DFT results

Ni3Pd3Ge2As (P-62m) | r2SCAN | ΔHf -0.4 eV atom⁻¹
CsBiSe2 (P21/c) | r²SCAN+rVV10 | theoretical Eg^dir 1.62 eV
Tl2Cu2ZrSe4 (C2/m), temperature: 300 | r2SCAN | lattice thermal conductivity along the most conductive direction at 300 K (BTE, r2SCAN) 1.08 W/mK | worst-direction phonon thermal conductivity kph at 300 K (Boltzmann transport, r2SCAN) 0.28 W/mK | κL anisotropy (max/min) at 300 K from the r²SCAN phonon BTE 3.88 | r2SCAN-BTE orientationally averaged lattice thermal conductivity at 300 K in the isotopically pure limit 0.69 W/mK | mean relative phonon linewidth at 300 K (r2SCAN) 6.8 % | wave-like tunneling fraction of the lattice thermal conductivity at 300 K calculated with r2SCAN 22 %
K2Pb2S3 (C2/c) | r2SCAN | mean atomic volume 34 Å³ per atom
Li2ZnAl (F-43m) | phonons alone in PBEsol, at 300 K | electron mean free path at 300 K 18.5 nm
CaMgNH (P3m1) | r2SCAN | mean atomic volume 14 Å³ per atom
NbCoP2 (Pnma) | r2SCAN | mean atomic volume 13 Å³ per atom
ZnHfF6 (P312) | HSE06, on the structure from r²SCAN | ε∞ (HSE06) 2.21
KICl4 (P4/mcc) | r2SCAN | mean atomic volume 34 Å³ per atom; vs measured: KICl4 (P21/c): volume 32.35 Å³/atom (diffraction)
Sr2PbSe3 (P-3m1) | r2SCAN | ion-clamped dielectric constant 6.40
ZnP4 (P2_1/c) | r²SCAN+rVV10 | magnetic moment per atom 0.0 μB per atom
YSnP2 (R-3m), (0001) surface | r2SCAN | work function φ 4.9 eV